In4NSb3 (P-4m2) by PET-MAD-S 1.6 (machine-learned potential) => elastic constant C44 28.49 GPa, Poisson's ratio (Hill average) 0.327, Vickers hardness (empirical estimate) 3.271 GPa, longitudinal speed of sound in a polycrystal 3.737 km/s, transverse speed of sound in a polycrystal 1.896 km/s, elastic Debye temperature 206.2 K
AgAl3 (No. 123), -2% biaxial strain in the (001) plane by PBE => computed band gap 0.00 eV
Na4AgF3Br2 (No. 71) by r2SCAN (remark: doubtful) => hole mass (harmonic mean over directions) 0.906 m_e
W3ReSe8 (No. 187), at 4.5 GPa by PBE+D3(BJ) => volume 18.4 Å³/atom
pyrochlore Y2Ge2O7 (No. 227), +1.2% uniaxial strain along [111] by LAK => electron effective mass 0.35 m_e
tetragonal CsO2 (I4/mmm), -1% biaxial strain in the (001) plane by SevenNet-l3i5 (machine-learned potential) (remark: without LO-TO splitting) => highest zone-center phonon 1110 cm-1 [lab value: unstrained CsO2 (I4/mmm): highest zone-centre phonon 1134 cm⁻¹ (powder, 295 K, Raman)]
NaYIr5Cu5 (No. 35), on the lattice of NaYIr5Au5 by vdW-DF-cx => density of states within about 0.4 eV of the Fermi level 0.770 states/eV per atom
WTaCSi (No. 160) by PBE => computed band gap 0.00 eV
Sn3SeTe2 (No. 164), -2.25% biaxial strain in the (0001) plane by PW91 => computed band gap 0.00 eV
ordered Mg0.1Cd0.1Zn0.8O (No. 156), -1% uniaxial strain along [1-100] by MACE-MPA-0 (machine-learned potential) => volume 12.8 Å³/atom
GaAl5P3As3 (No. 156), -2% biaxial strain in the (0001) plane by r2SCAN => lowest optical phonon at the zone centre (negative if imaginary) 51.09 cm⁻¹, mean electronic relative permittivity 8.082, long-wavelength refractive index (mean over directions) 2.843, birefringence (extraordinary less ordinary index) 0.038
La2FeO4 (No. 69) by HSEsol (remark: not the ground state) => magnetic moment 0.00 μB/atom
Ga6AlP2As5 (No. 8) by PET-OMAD-S (machine-learned potential) => volume 22.0 Å³/atom
In2MoO6 (No. 162) by PET-OMat-S (machine-learned potential) (remark: without LO-TO splitting) => highest zone-center phonon 734 cm-1
ordered In0.5Ga1.5O3 (No. 146), +1.2% uniaxial strain along [0001] by PBE => mean transverse strain -0.259 %
Pb2ZrSnO6 (No. 8) by SevenNet-0 (machine-learned potential) => formation energy -1.95 eV/atom
ordered In0.75Al0.25N (No. 8), +1.5% biaxial strain in the (001) plane, other dimensions held by r2SCAN => hole mass (harmonic mean over directions) 0.269 m_e, energy relative to the unstrained cell 6.356 meV/atom, mean in-plane stress, positive in tension 4.929 GPa
LiNbSe3 (R3c) by SevenNet-0+D3(BJ) (machine-learned potential) => formation energy -0.77 eV/atom
cubic double perovskite Rb2AgSbBr6 by r2SCAN => electron effective mass 0.28 m_e
ZrHf2C2Si (No. 156), -2.4% biaxial strain in the (0001) plane by PBE => density of states within about 0.2 eV of the Fermi level 0.265 states/eV per atom
ordered W0.5Mo0.5Se2 (No. 187) by GW (G₀W₀@PBE) => computed band gap 1.32 eV [lab value: W0.5Mo0.5Se2 (monolayer, P63/mmc): optical gap 1.65 eV (monolayer, 12 K, photoluminescence)]
NbWAl10 (No. 149), +1% biaxial strain in the (0001) plane by LAK (remark: doubtful) => density of states within about 0.4 eV of the Fermi level 0.260 states/eV per atom
TiSnTe4 (No. 156), at 1.5 GPa by PBE+D3(BJ) => volume 27.2 Å³/atom
ordered Ta0.5Nb0.5N (No. 25), at 6 GPa by AM05 => volume 10.4 Å³/atom